Relaxed structures from a DFT study of a vacancy on Se's site in ZnSe (F-43m)

They can include metastable forms, forms that only their symmetry keeps from distorting, and reference structures, such as a clean host or a free molecule. Many lattices were held, and may come from another functional.

A supercell with the defect (31 Se and 32 Zn atoms, charge +2), relaxed in r2SCAN:
63
Lattice="0 11.3337 0 -11.3337 0 0 0 0 11.3337" pbc="T T T"
Zn -2.877 2.83 0.003
Zn 0.001 5.703 0.002
Zn -8.502 8.455 0.003
Zn -5.629 11.332 0.002
Se -4.248 1.415 1.414
Se -1.434 4.269 1.382
Se -9.916 7.084 1.414
Se -4.246 7.086 1.415
Se -7.063 9.898 1.382
Se -1.432 9.9 1.449
Se -7.06 4.272 1.45
Zn -5.624 2.828 2.832
Zn -8.504 5.708 2.832
Zn -2.855 5.685 2.842
Zn -5.646 8.477 2.842
Zn 0.001 8.455 2.834
Zn -2.877 11.332 2.834
Zn -0.342 3.176 3.181
Zn -8.155 10.989 3.181
Se -1.434 1.384 4.268
Se -7.06 1.452 4.271
Se -9.88 4.272 4.271
Se -4.245 4.253 4.251
Se -7.079 7.087 4.251
Se -1.418 7.081 4.252
Se -9.948 9.897 4.268
Se -4.251 9.914 4.252
Zn -8.505 2.827 5.712
Zn -2.855 2.837 5.69
Zn -5.664 5.667 5.672
Zn -0.008 5.688 5.692
Zn -8.494 8.476 5.69
Zn -2.841 8.491 5.674
Zn -5.644 11.324 5.693
Zn 0 11.331 5.708
Se -9.917 1.415 7.082
Se -4.246 1.417 7.084
Se -7.079 4.252 7.085
Se -1.418 4.254 7.08
Se -9.915 7.086 7.084
Se -4.25 7.082 7.081
Se -7.078 9.914 7.08
Se -1.418 9.914 7.084
Zn -5.647 2.837 8.481
Zn 0.001 2.83 8.458
Zn -8.494 5.685 8.48
Zn -2.841 5.67 8.496
Zn -5.661 8.491 8.496
Zn -0.009 8.479 8.483
Zn -8.502 11.332 8.458
Zn -2.853 11.323 8.483
Se -7.063 1.384 9.896
Se -1.433 1.452 9.897
Se -9.948 4.269 9.895
Se -4.251 4.254 9.913
Se -7.078 7.081 9.912
Se -1.418 7.086 9.912
Se -9.88 9.899 9.897
Se -4.246 9.914 9.913
Zn -8.156 3.176 10.993
Zn -0.335 10.997 10.999
Zn -5.644 5.688 11.328
Zn -2.852 8.479 11.327

A supercell with the defect (107 Se and 108 Zn atoms, charge +2), relaxed in r2SCAN:
215
Lattice="0 17.0006 0 -17.0006 0 0 0 0 17.0006" pbc="T T T"
Zn -11.275 0.008 0.008
Zn -2.895 2.822 0.008
Zn -16.992 5.725 0.008
Zn -14.179 14.105 0.008
Se -9.886 1.416 1.415
Se -4.281 1.416 1.416
Se -7.083 4.256 1.417
Se -1.438 4.27 1.384
Se -15.584 7.114 1.415
Se -9.904 7.096 1.427
Se -4.262 7.095 1.41
Se -12.744 9.917 1.418
Se -7.084 9.916 1.418
Se -1.423 9.916 1.417
Se -15.585 12.718 1.416
Se -9.905 12.738 1.41
Se -4.264 12.736 1.426
Se -12.73 15.562 1.384
Se -7.084 15.577 1.417
Se -1.442 15.558 1.448
Se -12.724 4.276 1.453
Zn -2.895 0.007 2.823
Zn -11.27 2.824 2.824
Zn -5.685 2.846 2.847
Zn -14.177 5.731 2.824
Zn -8.491 5.674 2.839
Zn -2.871 5.706 2.839
Zn -11.326 8.509 2.839
Zn -5.674 8.507 2.84
Zn -0.012 8.519 2.846
Zn -14.154 11.315 2.847
Zn -8.493 11.326 2.841
Zn -2.84 11.325 2.839
Zn -16.993 14.105 2.823
Zn -11.294 14.129 2.839
Zn -5.675 14.16 2.839
Zn -8.481 16.988 2.846
Zn -0.35 3.191 3.192
Zn -13.809 16.65 3.192
Se -7.084 1.417 4.256
Se -1.438 1.383 4.271
Se -12.724 1.453 4.276
Se -15.547 4.276 4.276
Se -9.912 4.254 4.254
Se -4.247 4.25 4.25
Se -12.746 7.088 4.254
Se -7.081 7.085 4.255
Se -1.416 7.082 4.251
Se -15.583 9.917 4.256
Se -9.915 9.918 4.255
Se -4.251 9.915 4.254
Se -7.085 12.749 4.255
Se -1.42 12.747 4.254
Se -12.749 12.752 4.25
Se -15.616 15.561 4.272
Se -9.918 15.584 4.251
Se -4.254 15.58 4.254
Zn -16.992 0.007 5.727
Zn -14.176 2.824 5.732
Zn -8.491 2.839 5.675
Zn -2.871 2.839 5.707
Zn -11.329 5.672 5.672
Zn -5.668 5.673 5.674
Zn -0.004 5.709 5.71
Zn -14.161 8.509 5.675
Zn -8.498 8.502 5.673
Zn -2.84 8.503 5.675
Zn -11.326 11.332 5.674
Zn -5.668 11.332 5.672
Zn -0.003 11.325 5.674
Zn -14.16 14.128 5.707
Zn -8.497 14.16 5.675
Zn -2.839 14.161 5.673
Zn -11.291 16.996 5.709
Zn -5.675 16.997 5.674
Se -15.585 1.415 7.115
Se -9.904 1.428 7.097
Se -4.262 1.409 7.095
Se -12.746 4.254 7.088
Se -7.081 4.255 7.085
Se -1.415 4.251 7.083
Se -15.573 7.096 7.097
Se -9.917 7.083 7.083
Se -4.25 7.085 7.085
Se -12.745 9.919 7.085
Se -7.083 9.917 7.085
Se -1.418 9.915 7.085
Se -15.59 12.737 7.095
Se -9.916 12.75 7.085
Se -4.25 12.75 7.085
Se -12.749 15.584 7.083
Se -7.085 15.582 7.085
Se -1.42 15.58 7.088
Zn -11.326 2.839 8.51
Zn -5.674 2.84 8.508
Zn -0.012 2.846 8.521
Zn -14.161 5.674 8.51
Zn -8.498 5.673 8.502
Zn -2.839 5.675 8.504
Zn -11.327 8.502 8.502
Zn -5.669 8.502 8.503
Zn -0.004 8.506 8.507
Zn -14.159 11.326 8.508
Zn -8.498 11.331 8.503
Zn -2.838 11.329 8.502
Zn -11.326 14.161 8.503
Zn -5.671 14.163 8.502
Zn -0.003 14.158 8.507
Zn -14.154 16.988 8.521
Zn -8.494 16.996 8.507
Zn -2.842 16.996 8.507
Se -12.744 1.418 9.917
Se -7.084 1.418 9.916
Se -1.423 1.416 9.917
Se -15.582 4.256 9.917
Se -9.915 4.255 9.919
Se -4.251 4.254 9.915
Se -12.745 7.085 9.919
Se -7.083 7.085 9.918
Se -1.418 7.085 9.915
Se -15.582 9.916 9.916
Se -9.915 9.917 9.917
Se -4.251 9.916 9.917
Se -12.745 12.749 9.916
Se -7.084 12.749 9.917
Se -1.419 12.747 9.917
Se -15.583 15.576 9.917
Se -9.916 15.582 9.915
Se -4.253 15.581 9.917
Zn -14.154 2.846 11.315
Zn -8.492 2.841 11.326
Zn -2.84 2.838 11.325
Zn -11.326 5.674 11.332
Zn -5.668 5.672 11.333
Zn -0.003 5.673 11.326
Zn -14.159 8.508 11.326
Zn -8.498 8.502 11.331
Zn -2.838 8.501 11.33
Zn -11.328 11.332 11.333
Zn -5.669 11.331 11.332
Zn -0.005 11.324 11.325
Zn -14.162 14.16 11.325
Zn -8.499 14.163 11.33
Zn -2.842 14.158 11.327
Zn -11.327 16.997 11.326
Zn -5.676 16.995 11.325
Zn -0.013 16.986 11.314
Se -15.584 1.416 12.718
Se -9.905 1.41 12.738
Se -4.264 1.426 12.736
Se -7.084 4.254 12.75
Se -1.419 4.254 12.747
Se -15.59 7.095 12.738
Se -12.745 9.916 12.75
Se -7.084 9.916 12.749
Se -1.419 9.917 12.748
Se -15.574 12.736 12.736
Se -4.251 12.749 12.749
Se -12.746 15.581 12.747
Se -7.083 15.581 12.748
Se -1.419 15.581 12.749
Se -12.749 4.251 12.752
Se -9.915 7.085 12.75
Se -4.25 7.084 12.751
Se -9.916 12.75 12.751
Zn -14.178 0.008 14.105
Zn -16.992 2.822 14.105
Zn -11.293 2.839 14.128
Zn -14.16 5.707 14.128
Zn -0.007 14.123 14.123
Zn -2.877 16.992 14.122
Zn -5.675 2.838 14.161
Zn -8.497 5.675 14.161
Zn -2.839 5.672 14.162
Zn -11.326 8.503 14.161
Zn -5.67 8.501 14.164
Zn -0.003 8.506 14.159
Zn -14.162 11.325 14.161
Zn -8.499 11.33 14.163
Zn -2.842 11.327 14.159
Zn -11.328 14.161 14.162
Zn -5.673 14.158 14.159
Zn -8.494 16.997 14.159
Se -12.729 1.384 15.561
Se -7.084 1.416 15.577
Se -1.442 1.448 15.557
Se -15.616 4.272 15.561
Se -9.918 4.251 15.584
Se -4.253 4.254 15.581
Se -12.749 7.082 15.584
Se -7.085 7.085 15.582
Se -1.419 7.087 15.58
Se -15.583 9.916 15.577
Se -9.916 9.915 15.582
Se -4.252 9.917 15.581
Se -12.747 12.747 15.581
Se -7.083 12.748 15.581
Se -1.418 12.749 15.581
Se -15.552 15.558 15.557
Se -9.914 15.58 15.581
Se -4.251 15.582 15.582
Zn -13.808 3.192 16.649
Zn -0.362 16.638 16.638
Zn -8.481 2.846 16.988
Zn -11.291 5.709 16.996
Zn -5.675 5.673 16.998
Zn -14.154 8.519 16.988
Zn -8.494 8.506 16.996
Zn -2.841 8.506 16.997
Zn -11.328 11.325 16.998
Zn -5.676 11.325 16.996
Zn -0.013 11.313 16.987
Zn -2.877 14.122 16.993
Zn -8.494 14.158 16.997
Zn -5.687 16.986 16.987

A supercell with the defect (31 Se and 32 Zn atoms, charge +2), relaxed in HSE06 with r2SCAN's correction to the forces for the k-mesh:
63
Lattice="0 11.401 0 -11.401 0 0 0 0 11.401" pbc="T T T"
Zn -5.661 0 0.004
Zn -2.892 2.844 0.004
Zn -11.399 5.737 0.003
Zn -8.554 8.507 0.004
Se -4.274 1.425 1.424
Se -1.445 4.296 1.393
Se -9.974 7.125 1.424
Se -4.273 7.126 1.424
Se -7.103 9.954 1.393
Se -7.102 4.298 1.456
Se -1.443 9.956 1.455
Zn -2.891 0 2.849
Zn -5.66 2.846 2.849
Zn -8.553 5.739 2.849
Zn -11.399 8.507 2.849
Zn -2.875 5.721 2.861
Zn -5.678 8.524 2.861
Zn -0.345 3.194 3.197
Zn -8.205 11.051 3.198
Se -1.444 1.395 4.295
Se -7.102 1.456 4.296
Se -9.942 4.297 4.296
Se -4.272 4.277 4.278
Se -7.121 7.127 4.278
Se -1.426 7.124 4.276
Se -10.005 9.954 4.296
Se -4.275 9.974 4.276
Zn -11.398 0.001 5.742
Zn -8.553 2.846 5.742
Zn -2.873 2.856 5.726
Zn -5.695 5.703 5.709
Zn -0.009 5.723 5.725
Zn -8.543 8.525 5.726
Zn -2.856 8.544 5.707
Zn -5.677 11.391 5.725
Se -9.973 1.425 7.124
Se -4.274 1.426 7.125
Se -7.121 4.278 7.128
Se -1.425 4.278 7.123
Se -9.974 7.126 7.125
Se -4.273 7.126 7.124
Se -7.121 9.974 7.123
Se -1.425 9.975 7.126
Zn -8.553 0.001 8.511
Zn -11.399 2.845 8.511
Zn -5.678 2.856 8.53
Zn -8.543 5.721 8.529
Zn -2.856 5.704 8.547
Zn -5.695 8.544 8.546
Zn -0.009 8.527 8.529
Zn -2.874 11.391 8.528
Se -7.103 1.394 9.955
Se -1.444 1.457 9.954
Se -10.005 4.295 9.954
Se -4.275 4.278 9.973
Se -7.121 7.124 9.972
Se -1.425 7.128 9.973
Se -9.942 9.956 9.954
Se -4.272 9.974 9.973
Zn -8.207 3.193 11.06
Zn -0.344 11.055 11.058
Zn -5.677 5.723 11.394
Zn -2.873 8.526 11.394

A supercell with the defect (31 Se and 32 Zn atoms, charge +2), relaxed in PBEsol with r2SCAN's correction to the forces for the k-mesh:
63
Lattice="0 11.2805 0 -11.2805 0 0 0 0 11.2805" pbc="T T T"
Zn -5.598 -0.001 0.003
Zn -2.864 2.815 0.003
Zn -11.279 5.68 0.002
Zn -8.462 8.415 0.002
Se -4.228 1.41 1.409
Se -7.023 4.256 1.446
Se -1.431 4.254 1.371
Se -9.869 7.051 1.409
Se -4.227 7.051 1.408
Se -7.024 9.847 1.371
Se -1.432 9.847 1.449
Zn -5.598 2.817 2.82
Zn -8.461 5.681 2.82
Zn -2.841 5.657 2.827
Zn -5.621 8.437 2.828
Zn -0.001 8.413 2.822
Zn -2.865 11.278 2.822
Zn -0.345 3.16 3.166
Zn -8.118 10.93 3.167
Se -4.225 4.234 4.233
Se -1.414 7.046 4.234
Se -7.044 7.053 4.234
Se -4.232 9.866 4.234
Se -7.025 1.447 4.251
Se -1.432 1.371 4.254
Se -9.83 4.255 4.251
Se -9.908 9.845 4.254
Zn -5.635 5.642 5.648
Zn -2.827 8.452 5.649
Zn -8.461 2.817 5.683
Zn -2.839 2.824 5.663
Zn -0.006 5.658 5.661
Zn -8.454 8.438 5.663
Zn -5.621 11.273 5.662
Zn 0 11.278 5.686
Se -9.868 1.411 7.048
Se -4.228 1.411 7.049
Se -1.411 4.235 7.046
Se -4.228 7.05 7.049
Se -7.043 9.868 7.046
Se -7.044 4.234 7.053
Se -9.868 7.051 7.05
Se -1.413 9.866 7.053
Zn -8.462 0 8.418
Zn -11.278 2.816 8.418
Zn -5.62 2.825 8.444
Zn -8.454 5.658 8.442
Zn -0.006 8.44 8.443
Zn -2.841 11.273 8.442
Zn -2.825 5.645 8.456
Zn -5.634 8.454 8.456
Se -7.024 1.373 9.846
Se -1.43 1.449 9.845
Se -9.905 4.254 9.845
Se -9.83 9.849 9.846
Se -4.23 4.235 9.865
Se -7.043 7.049 9.864
Se -1.411 7.054 9.865
Se -4.225 9.868 9.865
Zn -8.117 3.162 10.94
Zn -0.345 10.934 10.94
Zn -5.62 5.659 11.274
Zn -2.839 8.44 11.275
